Calculated properties

Crystal; Symmetry; Case; Theory; Result; expt.
InN; -; -; PBEsol; "elastic constant C44 47.79 GPa; polycrystalline Poisson's ratio ν (Hill average) 0.327; Vickers hardness predicted by an empirical model 8.141 GPa; longitudinal sound velocity vl (polycrystalline) 5.496 km s⁻¹; transverse acoustic velocity vT in polycrystalline form 2.787 km s⁻¹; θD from elastic constants 373.7 K"; "Vickers hardness 11.2 GPa, Debye temperature 660 K (calorimetric, fit over narrow temperature range, heat capacity Debye fit); InN (P63mc): C44 55 GPa (film, grazing-incidence inelastic x-ray scattering)"
trigonal B₅GaP₆; P31m; -; PET-OMat-S (machine-learned potential); elastic constant C44 100.6 GPa; -
NaLi6BiO6; R-3m; -; MACE-MPA-0 (machine-learned potential); "elastic constant C44 33.73 GPa; polycrystalline Poisson's ratio ν (Hill average) 0.345; longitudinal sound velocity vl (polycrystalline) 5.655 km s⁻¹; transverse acoustic velocity vT in polycrystalline form 2.749 km s⁻¹; θD from elastic constants 412.7 K"; -
trigonal Cu₆S₄SeTe; P3m1; -; MACE-MPA-0 (machine-learned potential); elastic constant C44 14.73 GPa; -
hexagonal Cl₃CsZr; P6₃/mmc; -; PET-OMat-S (machine-learned potential); elastic constant C44 8.20 GPa; -
hexagonal NbP; P6̄m2; -; PET-MAD-S 1.6 (machine-learned potential); elastic constant C44 165.8 GPa; -
cubic CTi; -; -; PBEsol; "elastic constant C44 175.2 GPa; polycrystalline Poisson's ratio ν (Hill average) 0.212; longitudinal sound velocity vl (polycrystalline) 10.21 km s⁻¹; transverse acoustic velocity vT in polycrystalline form 6.169 km s⁻¹; θD from elastic constants 946.0 K"; C44 178.8 GPa, Poisson's ratio 0.188 (NaCl type, ceramic, 296 K, hot pressed, porosity below 2%), longitudinal speed of sound 10.12 km/s (ceramic, ultrasonic pulse-echo), transverse speed of sound 6.1 km/s (ceramic, 96% dense, pulse-echo ultrasonic), Debye temperature 923 K
MoSi2C3; P3m1; -; PET-MAD-S 1.6 (machine-learned potential); "elastic constant C44 91.56 GPa; polycrystalline Poisson's ratio ν (Hill average) 0.261; longitudinal sound velocity vl (polycrystalline) 8.914 km s⁻¹; transverse acoustic velocity vT in polycrystalline form 5.073 km s⁻¹; θD from elastic constants 751.8 K"; -
tetragonal GeN₈Sn₅; I4̄; -; PET-OMat-S (machine-learned potential); "elastic constant C44 75.78 GPa; polycrystalline Poisson's ratio ν (Hill average) 0.288; Vickers hardness predicted by an empirical model 6.776 GPa"; -
trigonal AlAsBSb; P3m1; -; PET-MAD-S 1.6 (machine-learned potential); "elastic constant C44 39.74 GPa; polycrystalline Poisson's ratio ν (Hill average) 0.277; Vickers hardness predicted by an empirical model 5.341 GPa; longitudinal sound velocity vl (polycrystalline) 4.950 km s⁻¹; transverse acoustic velocity vT in polycrystalline form 2.748 km s⁻¹; θD from elastic constants 331.4 K"; -
trigonal PbSeSn₂Te₂; P3m1; -; PET-OMat-S (machine-learned potential); "elastic constant C44 17.07 GPa; polycrystalline Poisson's ratio ν (Hill average) 0.299; longitudinal sound velocity vl (polycrystalline) 2.661 km s⁻¹; transverse acoustic velocity vT in polycrystalline form 1.424 km s⁻¹; θD from elastic constants 148.9 K"; -
CuAu-ordered InGaP2; P-4m2; -; PET-MAD-S 1.6+D3(BJ) (machine-learned potential); "elastic constant C44 52.76 GPa; polycrystalline Poisson's ratio ν (Hill average) 0.273; Vickers hardness predicted by an empirical model 5.990 GPa; longitudinal sound velocity vl (polycrystalline) 5.291 km s⁻¹; transverse acoustic velocity vT in polycrystalline form 2.956 km s⁻¹; θD from elastic constants 346.8 K"; -
tetragonal Co₂FeNi; P4/mmm; -; EAM (force field); "elastic constant C44 104.9 GPa; polycrystalline Poisson's ratio ν (Hill average) 0.342; longitudinal sound velocity vl (polycrystalline) 5.250 km s⁻¹; transverse acoustic velocity vT in polycrystalline form 2.576 km s⁻¹; θD from elastic constants 384.9 K"; -
GaAlP2; P3m1; on the lattice of GaAlAs2; MACE-MPA-0+D3(BJ) (machine-learned potential); "elastic constant C44 37.85 GPa; polycrystalline Poisson's ratio ν (Hill average) 0.202; longitudinal sound velocity vl (polycrystalline) 6.309 km s⁻¹; transverse acoustic velocity vT in polycrystalline form 3.855 km s⁻¹; θD from elastic constants 445.9 K"; -
trigonal AlAs₃GaIn; P3m1; -; PET-OMat-S (machine-learned potential); "elastic constant C44 28.35 GPa; polycrystalline Poisson's ratio ν (Hill average) 0.264; Vickers hardness predicted by an empirical model 4.815 GPa; longitudinal sound velocity vl (polycrystalline) 4.591 km s⁻¹; transverse acoustic velocity vT in polycrystalline form 2.601 km s⁻¹; θD from elastic constants 292.1 K"; -
rhombohedral Ag₄Au; R3̄m; -; EAM (force field); "elastic constant C44 26.39 GPa; polycrystalline Poisson's ratio ν (Hill average) 0.369; longitudinal sound velocity vl (polycrystalline) 3.512 km s⁻¹; transverse acoustic velocity vT in polycrystalline form 1.599 km s⁻¹; θD from elastic constants 208.9 K"; -